Relaxed structures from a DFT study of Bi on Li's site in LiTaO3 (R3c)

They can include metastable forms and reference structures, such as a clean host or a free molecule. Learned potentials proposed many of the starting structures, and made any amorphous part.

A periodic cell (BiLi15O48Ta16, charge +4), relaxed in HSE06 with forces of up to 0.20 eV/Å left:
80
Lattice="5.1374 -8.8982 0 -5.1374 -8.8982 0 -5.1374 -2.9661 -9.201" pbc="T T T"
Li -7.627 -16.276 -9.167
Li -2.638 -16.268 -9.169
Li -5.136 -11.949 -9.174
Bi 0 -11.862 -9.125
Ta -7.518 -10.294 -8.479
Ta -2.738 -10.261 -8.477
Ta -5.156 -6.141 -8.481
Ta -5.137 -14.83 -8.441
O -4.206 -19.556 -7.617
O -1.509 -11.662 -7.614
O -4.555 -4.37 -7.62
O -4.107 -16.135 -7.506
O -6.782 -15.067 -7.51
O -1.628 -15.051 -7.498
O -4.518 -13.279 -7.515
O -6.698 -11.681 -7.496
O -4.251 -10.559 -7.475
O -1.94 -8.855 -7.502
O -7.02 -8.832 -7.476
O -4.135 -7.298 -7.474
Li -5.13 -17.784 -6.954
Li -7.701 -13.357 -6.961
Li -2.579 -13.349 -6.953
Li -5.135 -8.897 -6.697
Ta -2.583 -16.312 -6.138
Ta -5.13 -11.882 -6.139
Ta -2.557 -7.403 -6.138
Ta 0.002 -11.865 -6.044
O -3.588 -17.641 -5.222
O -3.218 -14.782 -5.191
O -6.129 -13.192 -5.185
O -0.992 -13.201 -5.215
O -3.475 -12.083 -5.219
O -5.746 -10.343 -5.194
O -0.656 -10.331 -5.218
O -3.573 -8.705 -5.19
O -6.084 -7.639 -5.188
O -0.919 -7.612 -5.185
O -3.203 -5.863 -5.223
O -3.481 -3.158 -5.212
Li -5.134 -14.829 -4.666
Li -7.667 -10.354 -4.625
Li -2.606 -10.366 -4.621
Li -5.129 -5.974 -4.623
Ta -2.593 -13.401 -3.898
Ta -5.138 -8.898 -3.854
Ta -0.035 -8.853 -3.898
Ta -2.51 -4.442 -3.897
O -1.629 -18.022 -2.881
O -1.554 -14.635 -2.899
O -4.218 -13.548 -2.9
O 0.943 -13.524 -2.924
O -1.908 -11.844 -2.929
O -4.122 -10.194 -2.877
O 0.97 -10.217 -2.921
O -1.62 -9.125 -2.898
O -4.517 -7.369 -2.881
O 0.654 -7.367 -2.9
O -1.569 -5.774 -2.896
O -1.952 -2.923 -2.903
Li -2.499 -16.316 -2.313
Li -0.001 -11.863 -2.253
Li -5.166 -11.808 -2.316
Li -2.601 -7.469 -2.316
Ta 0.096 -14.707 -1.659
Ta -2.506 -10.526 -1.661
Ta 2.417 -10.366 -1.66
Ta 0.003 -5.938 -1.674
O -0.996 -16.167 -0.659
O -3.228 -8.845 -0.659
O -0.906 -1.68 -0.657
O -0.616 -13.298 -0.609
O -3.587 -11.672 -0.586
O 1.558 -11.681 -0.605
O -0.936 -10.609 -0.605
O 1.972 -8.846 -0.592
O -0.981 -7.266 -0.622
O -3.505 -6.168 -0.586
O 1.643 -6.113 -0.616
O -0.658 -4.416 -0.621

A periodic cell (BiLi15O48Ta16, charge +3, net moment 1 μB), relaxed in HSE06 with forces of up to 0.16 eV/Å left:
80
Lattice="5.1374 -8.8982 0 -5.1374 -8.8982 0 -5.1374 -2.9661 -9.201" pbc="T T T"
Li -7.646 -16.282 -9.162
Li -2.621 -16.282 -9.164
Li -5.133 -11.929 -9.167
Ta -7.54 -10.31 -8.466
Ta -2.714 -10.272 -8.466
Ta -5.16 -6.116 -8.469
Ta -5.137 -14.83 -8.431
O -4.186 -19.558 -7.626
O -1.515 -11.642 -7.621
O -4.569 -4.384 -7.63
O -4.115 -16.143 -7.497
O -6.785 -15.056 -7.5
O -1.632 -15.06 -7.482
O -4.507 -13.283 -7.505
O -6.688 -11.679 -7.479
O -4.251 -10.561 -7.469
O -7.019 -8.829 -7.472
O -1.946 -8.847 -7.485
O -4.135 -7.299 -7.467
Li -5.125 -17.81 -6.96
Li -7.725 -13.348 -6.966
Li -2.559 -13.332 -6.96
Li -5.135 -8.898 -6.712
Ta -2.577 -16.314 -6.136
Ta -5.132 -11.876 -6.136
Ta 0.001 -11.866 -6.116
Ta -2.561 -7.41 -6.135
O -1.012 -13.181 -5.25
O -0.628 -10.324 -5.254
O -3.488 -3.186 -5.25
O -3.569 -17.65 -5.216
O -3.222 -14.783 -5.193
O -6.125 -13.196 -5.186
O -3.477 -12.063 -5.213
O -5.75 -10.343 -5.173
O -3.571 -8.708 -5.168
O -6.083 -7.637 -5.166
O -0.917 -7.607 -5.187
O -3.218 -5.875 -5.218
Li -5.134 -14.83 -4.644
Li -7.684 -10.389 -4.625
Li -2.566 -10.364 -4.621
Li -5.151 -5.941 -4.623
Ta -2.593 -13.383 -3.907
Ta -0.02 -8.863 -3.908
Ta -2.527 -4.451 -3.907
Ta -5.138 -8.899 -3.837
O -1.539 -14.621 -2.935
O -4.21 -13.544 -2.902
O 0.933 -13.518 -2.934
O -1.899 -11.836 -2.939
O 0.97 -10.228 -2.93
O -1.617 -9.145 -2.935
O 0.653 -7.374 -2.904
O -1.575 -5.769 -2.899
O -1.971 -2.916 -2.941
O -1.614 -18.018 -2.835
O -4.135 -10.184 -2.83
O -4.521 -7.384 -2.836
Li -2.504 -16.292 -2.295
Li -0.001 -11.863 -2.266
Li -2.578 -7.478 -2.297
Li -0.049 -2.926 -2.298
Ta 0.002 -5.938 -1.653
Ta 0.074 -14.696 -1.643
Ta -2.487 -10.514 -1.643
Ta 2.418 -10.392 -1.643
O -1.088 -16.017 -0.656
O -3.053 -8.839 -0.656
O -0.99 -1.834 -0.653
O -0.63 -13.27 -0.61
O -3.576 -11.664 -0.58
O 1.541 -11.708 -0.607
O -0.905 -10.61 -0.606
O 1.975 -8.86 -0.587
O -0.963 -7.249 -0.604
O -3.518 -6.164 -0.582
O 1.621 -6.107 -0.599
O -0.651 -4.437 -0.605
Bi -5.137 -8.897 -0.113

A periodic cell (BiLi15O48Ta16, charge +2), relaxed in HSE06 with forces of up to 0.16 eV/Å left:
80
Lattice="5.1374 -8.8982 0 -5.1374 -8.8982 0 -5.1374 -2.9661 -9.201" pbc="T T T"
Li -7.665 -16.288 -9.172
Li -2.611 -16.297 -9.175
Li -5.129 -11.911 -9.173
Ta -7.564 -10.331 -8.473
Ta -2.69 -10.285 -8.474
Ta -5.165 -6.087 -8.474
Ta -5.141 -14.831 -8.433
O -4.173 -19.552 -7.63
O -1.528 -11.633 -7.626
O -4.572 -4.403 -7.631
O -4.124 -16.151 -7.496
O -1.635 -15.066 -7.477
O -6.79 -15.047 -7.499
O -4.498 -13.287 -7.502
O -6.684 -11.68 -7.475
O -4.25 -10.561 -7.479
O -7.019 -8.832 -7.484
O -1.951 -8.843 -7.483
O -4.141 -7.301 -7.477
Li -5.133 -17.83 -6.955
Li -7.738 -13.338 -6.954
Li -2.545 -13.329 -6.953
Li -5.137 -8.901 -6.77
Ta -0.001 -11.869 -6.176
Ta -2.574 -16.32 -6.148
Ta -5.133 -11.872 -6.146
Ta -2.569 -7.415 -6.147
O -1.028 -13.165 -5.283
O -0.608 -10.321 -5.288
O -3.495 -3.208 -5.285
O -3.556 -17.659 -5.218
O -3.219 -14.786 -5.205
O -6.126 -13.195 -5.197
O -3.479 -12.047 -5.215
O -5.755 -10.346 -5.164
O -3.569 -8.712 -5.16
O -6.085 -7.635 -5.157
O -0.922 -7.61 -5.2
O -3.233 -5.885 -5.221
Li -5.135 -14.833 -4.61
Li -0.039 -14.807 -4.622
Li -2.525 -10.362 -4.625
Li -2.567 -1.531 -4.628
Ta -2.594 -13.364 -3.918
Ta -0.004 -8.876 -3.919
Ta -2.549 -4.462 -3.918
Ta -5.14 -8.9 -3.847
O -1.529 -14.614 -2.973
O -1.619 -9.161 -2.975
O -1.986 -2.911 -2.978
O -4.209 -13.541 -2.919
O 0.924 -13.519 -2.944
O -1.896 -11.83 -2.948
O 0.971 -10.235 -2.94
O 0.651 -7.377 -2.924
O -1.583 -5.771 -2.915
O -1.598 -18.016 -2.804
O -4.148 -10.171 -2.799
O -4.529 -7.401 -2.807
Li -2.516 -16.28 -2.284
Li -0.001 -11.864 -2.275
Li -2.566 -7.479 -2.288
Li -0.059 -2.944 -2.285
Ta 0.037 -14.695 -1.63
Ta -2.471 -10.485 -1.63
Ta 2.431 -10.424 -1.63
Ta -0.001 -5.937 -1.638
O -1.151 -15.918 -0.66
O -2.932 -8.835 -0.661
O -1.056 -1.933 -0.651
O -0.643 -13.246 -0.616
O -3.573 -11.652 -0.588
O 1.519 -11.732 -0.616
O -0.878 -10.611 -0.611
O 1.977 -8.87 -0.595
O -0.94 -7.234 -0.594
O -3.533 -6.166 -0.589
O 1.597 -6.1 -0.595
O -0.651 -4.457 -0.606
Bi -5.135 -8.904 -0.266

A periodic cell (BiLi15O48Ta16, charge +4), relaxed in DD-RSH-CAM:
80
Lattice="5.1374 -8.8982 0 -5.1374 -8.8982 0 -5.1374 -2.9661 -9.201" pbc="T T T"
Li -7.62 -16.276 -9.179
Li -2.641 -16.262 -9.181
Li -5.14 -11.956 -9.184
Bi 0.001 -11.864 -9.117
Ta -7.521 -10.293 -8.481
Ta -2.737 -10.266 -8.479
Ta -5.152 -6.137 -8.483
Ta -5.137 -14.83 -8.446
O -4.207 -19.572 -7.621
O -1.493 -11.656 -7.619
O -4.568 -4.361 -7.622
O -4.1 -16.116 -7.504
O -6.77 -15.082 -7.507
O -1.617 -15.065 -7.5
O -4.537 -13.282 -7.511
O -6.691 -11.663 -7.497
O -4.232 -10.577 -7.471
O -1.958 -8.857 -7.504
O -7.043 -8.838 -7.473
O -4.13 -7.274 -7.471
Li -5.134 -17.779 -6.966
Li -7.693 -13.357 -6.973
Li -2.582 -13.356 -6.965
Li -5.135 -8.898 -6.706
Ta -2.582 -16.313 -6.14
Ta -5.129 -11.88 -6.141
Ta -2.559 -7.403 -6.14
Ta 0.002 -11.865 -6.034
O -3.597 -17.62 -5.215
O -3.2 -14.785 -5.187
O -6.137 -13.175 -5.181
O -0.995 -13.185 -5.205
O -3.488 -12.102 -5.213
O -5.731 -10.343 -5.197
O -0.641 -10.337 -5.208
O -3.58 -8.691 -5.193
O -6.091 -7.652 -5.19
O -0.93 -7.627 -5.181
O -3.18 -5.865 -5.217
O -3.493 -3.167 -5.203
Li -5.134 -14.83 -4.687
Li -2.613 -10.367 -4.634
Li -7.665 -10.348 -4.637
Li -5.125 -5.979 -4.635
Ta -2.589 -13.406 -3.894
Ta -5.137 -8.899 -3.863
Ta -0.04 -8.855 -3.894
Ta -2.509 -4.437 -3.893
O -1.62 -18.032 -2.886
O -1.548 -14.627 -2.891
O -4.205 -13.567 -2.895
O 0.955 -13.542 -2.914
O -1.931 -11.844 -2.918
O -4.119 -10.182 -2.883
O 0.98 -10.198 -2.912
O -1.617 -9.135 -2.89
O -4.53 -7.372 -2.886
O 0.63 -7.369 -2.896
O -1.559 -5.754 -2.892
O -1.962 -2.922 -2.895
Li -2.498 -16.32 -2.324
Li -0.001 -11.863 -2.26
Li -5.165 -11.805 -2.328
Li -2.605 -7.47 -2.327
Ta 0.096 -14.714 -1.659
Ta -2.514 -10.521 -1.659
Ta 2.424 -10.362 -1.66
Ta 0.003 -5.937 -1.671
O -0.979 -16.176 -0.644
O -0.595 -13.305 -0.605
O -3.596 -11.659 -0.588
O 1.554 -11.659 -0.602
O -0.952 -10.623 -0.602
O -3.244 -8.853 -0.643
O 1.987 -8.845 -0.594
O -0.993 -7.25 -0.617
O -3.511 -6.182 -0.589
O 1.637 -6.132 -0.612
O -0.638 -4.412 -0.617
O -0.907 -1.662 -0.642

A periodic cell (BiLi15O48Ta16, charge +3, net moment 1 μB), relaxed in DD-RSH-CAM:
80
Lattice="5.1374 -8.8982 0 -5.1374 -8.8982 0 -5.1374 -2.9661 -9.201" pbc="T T T"
Li -7.64 -16.284 -9.173
Li -2.624 -16.276 -9.175
Li -5.137 -11.934 -9.178
Ta -7.543 -10.309 -8.468
Ta -2.713 -10.276 -8.467
Ta -5.157 -6.112 -8.47
Ta -5.137 -14.83 -8.434
O -4.183 -19.573 -7.629
O -1.503 -11.632 -7.624
O -4.583 -4.38 -7.631
O -4.108 -16.125 -7.494
O -6.773 -15.071 -7.497
O -1.62 -15.075 -7.482
O -4.526 -13.286 -7.501
O -6.68 -11.661 -7.479
O -4.235 -10.577 -7.466
O -7.04 -8.834 -7.469
O -1.966 -8.849 -7.486
O -4.129 -7.277 -7.464
Li -5.129 -17.807 -6.97
Li -7.719 -13.347 -6.975
Li -2.561 -13.338 -6.969
Li -5.135 -8.899 -6.722
Ta -2.576 -16.315 -6.138
Ta -5.131 -11.875 -6.138
Ta 0.001 -11.866 -6.115
Ta -2.563 -7.409 -6.137
O -3.578 -17.63 -5.209
O -3.203 -14.786 -5.189
O -6.132 -13.178 -5.182
O -1.016 -13.164 -5.246
O -3.489 -12.08 -5.207
O -5.734 -10.344 -5.174
O -0.612 -10.328 -5.25
O -3.578 -8.693 -5.169
O -6.091 -7.65 -5.167
O -0.929 -7.622 -5.183
O -3.197 -5.876 -5.212
O -3.5 -3.197 -5.246
Li -5.134 -14.83 -4.659
Li -7.683 -10.387 -4.636
Li -2.569 -10.365 -4.632
Li -5.149 -5.944 -4.634
Ta -2.589 -13.386 -3.906
Ta -0.024 -8.865 -3.906
Ta -2.527 -4.447 -3.906
Ta -5.138 -8.899 -3.845
O -1.532 -14.61 -2.93
O -4.197 -13.563 -2.898
O 0.944 -13.535 -2.926
O -1.919 -11.837 -2.93
O 0.979 -10.21 -2.922
O -1.611 -9.157 -2.93
O 0.63 -7.376 -2.901
O -1.566 -5.749 -2.896
O -1.985 -2.915 -2.935
O -1.603 -18.028 -2.837
O -4.131 -10.169 -2.833
O -4.536 -7.388 -2.838
Li -2.501 -16.296 -2.301
Li -0.001 -11.863 -2.275
Li -2.582 -7.48 -2.303
Li -0.049 -2.922 -2.304
Ta 0.002 -5.938 -1.651
Ta 0.074 -14.7 -1.643
Ta -2.491 -10.51 -1.642
Ta 2.423 -10.389 -1.643
O -1.081 -16.018 -0.646
O -0.61 -13.276 -0.607
O 1.536 -11.687 -0.603
O -3.583 -11.65 -0.582
O -0.919 -10.624 -0.603
O 1.99 -8.861 -0.588
O -3.057 -8.844 -0.645
O -0.977 -7.232 -0.601
O -3.526 -6.176 -0.583
O 1.614 -6.128 -0.596
O -0.63 -4.432 -0.603
O -0.993 -1.827 -0.643
Bi -5.136 -8.898 -0.095

A periodic cell (BiLi15O48Ta16, charge +2), relaxed in DD-RSH-CAM:
80
Lattice="5.1374 -8.8982 0 -5.1374 -8.8982 0 -5.1374 -2.9661 -9.201" pbc="T T T"
Li -7.661 -16.288 -9.182
Li -2.614 -16.294 -9.186
Li -5.13 -11.915 -9.184
Ta -7.564 -10.334 -8.476
Ta -2.687 -10.284 -8.477
Ta -5.167 -6.086 -8.477
Ta -5.141 -14.831 -8.434
O -4.165 -19.568 -7.629
O -1.519 -11.618 -7.625
O -4.59 -4.401 -7.631
O -4.116 -16.133 -7.493
O -6.779 -15.062 -7.497
O -1.626 -15.081 -7.475
O -4.517 -13.289 -7.5
O -6.676 -11.663 -7.472
O -4.236 -10.577 -7.477
O -7.04 -8.835 -7.482
O -1.97 -8.845 -7.481
O -4.134 -7.28 -7.475
Li -5.135 -17.826 -6.964
Li -7.734 -13.338 -6.962
Li -2.548 -13.333 -6.962
Li -5.137 -8.902 -6.781
Ta -0.001 -11.869 -6.175
Ta -2.573 -16.32 -6.149
Ta -5.133 -11.872 -6.148
Ta -2.568 -7.415 -6.148
O -1.033 -13.15 -5.277
O -0.593 -10.324 -5.283
O -3.506 -3.219 -5.279
O -3.566 -17.64 -5.214
O -3.201 -14.788 -5.201
O -6.134 -13.176 -5.193
O -3.49 -12.065 -5.211
O -5.737 -10.347 -5.165
O -3.577 -8.695 -5.161
O -6.094 -7.649 -5.158
O -0.933 -7.625 -5.196
O -3.212 -5.885 -5.217
Li -5.136 -14.833 -4.627
Li -0.038 -14.811 -4.632
Li -7.702 -10.427 -4.638
Li -2.528 -10.361 -4.635
Ta -2.593 -13.365 -3.917
Ta -0.005 -8.876 -3.918
Ta -2.548 -4.461 -3.917
Ta -5.14 -8.9 -3.85
O -1.523 -14.601 -2.968
O -1.61 -9.174 -2.97
O -2.002 -2.912 -2.973
O -4.198 -13.558 -2.916
O 0.935 -13.536 -2.936
O -1.916 -11.832 -2.94
O 0.98 -10.217 -2.933
O 0.63 -7.378 -2.92
O -1.573 -5.753 -2.912
O -1.59 -18.03 -2.808
O -4.14 -10.157 -2.804
O -4.545 -7.401 -2.811
Li -2.512 -16.284 -2.291
Li -0.001 -11.865 -2.283
Li -2.572 -7.482 -2.295
Li -0.058 -2.939 -2.293
Ta 0.034 -14.701 -1.627
Ta -2.473 -10.48 -1.627
Ta 2.437 -10.423 -1.627
Ta -0.001 -5.938 -1.639
O -1.152 -15.91 -0.653
O -2.925 -8.838 -0.655
O -0.624 -13.249 -0.613
O 1.513 -11.714 -0.612
O -3.582 -11.635 -0.587
O -0.89 -10.625 -0.608
O 1.997 -8.871 -0.594
O -0.953 -7.217 -0.593
O -3.543 -6.182 -0.589
O 1.589 -6.12 -0.594
O -0.63 -4.455 -0.604
O -1.061 -1.939 -0.646
Bi -5.136 -8.902 -0.245
